Calculated properties

Experiment gives unstrained WO2 (P21/c) a volume of 11.09 Å³/atom (diffraction). We ran TM on rutile tungsten(IV) oxide (+1% equibiaxial strain in (100)) and found that its volume per atom is 11.3 A^3/atom. We ran WC on Ga4HfSc3Ta4 (I4mm) (remark: doubtful: it includes the strain energy of another functional's geometry) and found that its ΔEf is -0.36 eV per atom. When wurtzite-derived Mg2N3Sb (Cmc2_1) is calculated with GGA-PBEsol, the lowest zone-center optical phonon frequency (negative if imaginary) is 132.4 cm^-1, the directionally averaged lattice thermal conductivity κL at 300 K is 37.60 W m⁻¹ K⁻¹ and the isotopically pure lattice thermal conductivity κ_pure at 300 K, averaged over x, y and z is 38.93 W m⁻¹ K⁻¹. When BaCu2HfS4 (I222) (under uniaxial strain of -2.4% in the [100] direction) is calculated with AM05, the theoretical minimum vertical band gap is 1.556 eV. When ordered LaGe0.5Si0.5 (Pmc2_1) is calculated with vdW-DF3-opt2, the D(E) averaged from about 0.2 eV below to about 0.2 eV above EF is 0.850 states/eV per atom. When ordered In0.5Al0.5Ag3 (P-6m2) is calculated with MACE-MPA-0 (machine-learned potential), the lowest zone-center optical phonon frequency (negative if imaginary) is 39.85 cm^-1. We ran r²SCAN on PtZr (Pmma) (using the TiPt cell parameters) (remark: without LO-TO splitting) and found that its maximum zone-center phonon frequency (no LO-TO splitting) is 269 cm^-1. When Mg3Se5Sn3Te (P3m1) is calculated with CAM-B3LYP, the theoretical minimum vertical band gap is 3.487 eV. When unstrained FeNi3 (Pm-3m) is measured, the volume is 11.14 Å³/atom (diffraction). When awaruite (FeNi3) (under uniaxial strain of -3% in the [110] direction) is calculated with SevenNet-0 (machine-learned potential), the volume per atom is 10.9 A^3/atom. We ran r²SCAN on LiMgCuSn (F-43m) and found that its total EPC strength λ is 0.221 and its mean free path of electrons at 300 K is 20.40 nm. When nickel thiogallate (C2/m) (under uniaxial strain of -1.5% in the [010] direction) is calculated with rVV10, the d_max from S to its first coordination shell is 2.420 angstrom and the mean transverse normal strain is 0.348 %. Measurements on Au2Al (phase not stated) find a formation enthalpy of -25 kcal/mol, or -0.361 eV/atom (298 K). We ran RPA@r2SCAN on MoSi2-type Au2Al (I4/mmm) and found that its ΔEf is -0.31 eV per atom. We ran r2SCAN+rVV10 on GeMgS2 (P6_3mc) and found that its density is 2.958 g/cm3, its mean distance to the closest neighbouring atom is 2.461 angstrom, its unit-cell edge length a is 3.834 angstrom, its c-axis lattice parameter is 14.21 angstrom and its mean bond length between the Ge site and its 3 nearest neighbours is 2.552 angstrom. When AuHf5 (P4/mmm) is calculated with vdW-DF3-opt1, the D(E) averaged from about 0.2 eV below to about 0.2 eV above EF is 1.025 states/eV per atom, the Voigt–Reuss–Hill shear modulus is 53.83 GPa, the aggregate Young's modulus Y (VRH) is 140.9 GPa, the elastic stiffness coefficient c11 is 200.9 GPa, the elastic stiffness coefficient c12 is 62.51 GPa and the elastic stiffness coefficient c13 is 103.3 GPa. When Br2Ca2O2Zn (C2/m) is calculated with GGA-PBEsol, the conduction-band effective mass is 0.35 m0. We ran SevenNet-0 (machine-learned potential) on Hf5ZrO6 (P-6) (+4.5% shear strain between [1-100] and [0001]) (remark: without LO-TO splitting) and found that its maximum zone-center phonon frequency (no LO-TO splitting) is 595 cm^-1. When MgZnGeSe4 (I-4) is calculated with SevenNet-l3i5 (machine-learned potential), the K0 is 34 GPa. We ran GGA-PBEsol on BaHAt (P4/nmm) and found that its static relative permittivity is 10.5. Experimentally, BiSeBr (Pnma) has a smallest direct gap of 1.54 eV (film, room-temperature photoluminescence peak). When BiSeBr (P21/m) (+3.38% shear strain between [010] and [100]) is calculated with B3LYP, the theoretical minimum vertical band gap is 2.673 eV. We ran r²SCAN on CuAu-ordered InGaP2 (P-4m2) (-1% uniaxial strain along [001]) and found that its total energy per atom referenced to zero strain is 0.577 meV/atom and its uniaxial stress (tension positive) is -0.777 GPa. We ran HSE12s on Rb3KCu4O4 (Imm2) (remark: doubtful) and found that its harmonic mean of the directional hole effective masses is 0.949 m0. We ran PET-MAD-S 1.6 (machine-learned potential) on HfO5Y2 (Cmcm) and found that its volume per atom is 15.5 A^3/atom. We ran HSE on chalcopyrite beryllium silicon nitride and found that its ΔEf is -1.31 eV per atom. We ran vdW-DF-C09 on NaBaSb (F-43m) and found that its theoretical bandgap is 1.30 eV. When CuIn2 (Fm-3m) is calculated with HSE, the volume per atom is 21.3 A^3/atom. When IrMo2Pd5 (Amm2) is calculated with HSE, the D(E) averaged from about 0.2 eV below to about 0.2 eV above EF is 0.484 states/eV per atom. When HfSe2 (R-3m) is calculated with r2SCAN+D3(BJ), the volume per atom is 25.7 A^3/atom. When Ti3W5 (C2) is calculated with LDA, the D(E) averaged from about 0.2 eV below to about 0.2 eV above EF is 0.964 states/eV per atom. We ran PET-MAD-S 1.6 (machine-learned potential) on F6MgRb2Zn (Fm-3m) (remark: without LO-TO splitting) and found that its maximum zone-center phonon frequency (no LO-TO splitting) is 477 cm^-1. When AlB2Rh2 (I4/mmm) is calculated with GGA-PBEsol, the ρ0 × λ (∥ c) is 32.70 10⁻¹⁶ Ω m². When CdHBr (P1) is calculated with GGA-PBEsol, the mean electronic dielectric constant ε∞ is 3.719 and the long-wavelength index of refraction (isotropic average) is 1.928. We ran MACE-MPA-0 (machine-learned potential) on half-Heusler ScPtSb (F-43m) and found that its ΔEf is -1.18 eV per atom.